ordered Sc$_{0.5}$In$_{0.5}$N in #164 | PBEsol | unit-cell parameter a: 3.232 Å | c-axis length: 15.75 Å
MgSiN$_2$, (110) surface slab, thickness ≈ 10 Å, indices referred to the ordered cell | PBEsol | unit-cell parameter a: 5.157 Å | b-axis length: 5.157 Å | mean nearest-neighbour (NN) spacing: 1.799 Å | thickness d from the bottommost to the topmost atom: 8.534 Å
Ti-Co-Al compound TiCo$_4$Al in #216, substitutional Pb impurity at the Al site, 1 of 4 replaced | PBEsol | unit-cell parameter a: 6.571 Å | doped-site bond distance d$_{avg}$, averaged over the 16 nearest neighbours: 2.822 Å | relative change in volume per atom: 2.962 %
PtAl, (001) film, about 10 Å thick | PBE | unit-cell parameter a: 4.915 Å | b-axis length: 4.915 Å | mean nearest-neighbour (NN) spacing: 2.559 Å | thickness d from the bottommost to the topmost atom: 8.065 Å
L12 LaPb$_3$ | r2SCAN | unit-cell parameter a: 4.948 Å | mass density: 10.42 g cm⁻³ | mean nearest-neighbour (NN) spacing: 3.499 Å | Pb–neighbour distance averaged over the 12 closest atoms: 3.499 Å; vs measured: a = 4.89 Å (L1_2)
CrNiAs in P-62m, Ga substituting for As (next to 3 Cr and 6 Ni), 1 in 9 | PBE | unit-cell parameter a: 6.190 Å | c-axis length: 3.649 Å | doped-site bond distance d$_{avg}$, averaged over the 9 nearest neighbours: 2.464 Å | relative change in volume per atom: -0.112 %
Cs-Bi compound CsBi$_2$ in #227 | PBEsol | unit-cell parameter a: 9.618 Å; vs measured: a = 9.746 Å (C15)
lanthanum yttrium niobium oxide LaYNb$_2$O$_8$ in #5, substitutional Ti impurity at the Nb site (site 2 of 2), 1 of 4 replaced | LDA | unit-cell parameter a: 7.010 Å | b-axis length: 10.98 Å | c-axis length: 5.038 Å | doped-site bond distance d$_{avg}$, averaged over the 4 nearest neighbours: 1.856 Å | relative change in volume per atom: -0.868 %
cadmium mercury sulfide Cd$_5$HgS$_6$ in #6, substitutional In impurity at the Cd site (site 1 of 5), 1 of 10 replaced | r2SCAN | unit-cell parameter a: 7.256 Å | b-axis length: 4.187 Å | c-axis length: 10.25 Å | doped-site bond distance d$_{avg}$, averaged over the 4 nearest neighbours: 2.520 Å | relative change in volume per atom: 1.430 %
In5Al2P7 in Cm | PBEsol | unit-cell parameter a: 7.053 Å | b-axis length: 4.072 Å | c-axis length: 23.41 Å
C54 TiSi$_2$ | PBEsol | unit-cell parameter a: 4.761 Å | b-axis length: 8.181 Å | c-axis length: 8.495 Å | mass density: 4.177 g cm⁻³ | mean nearest-neighbour (NN) spacing: 2.522 Å | minimum interatomic distance: 2.516 Å; vs measured: a = 4.8, b = 8.268, c = 8.552 Å (diffraction, on the paper's own axes), density = 4 g/cm³ (orthorhombic)
Hf$_2$PtS$_2$Se$_4$ in #156 | rev-vdW-DF2 | unit-cell parameter a: 3.685 Å | c-axis length: 17.43 Å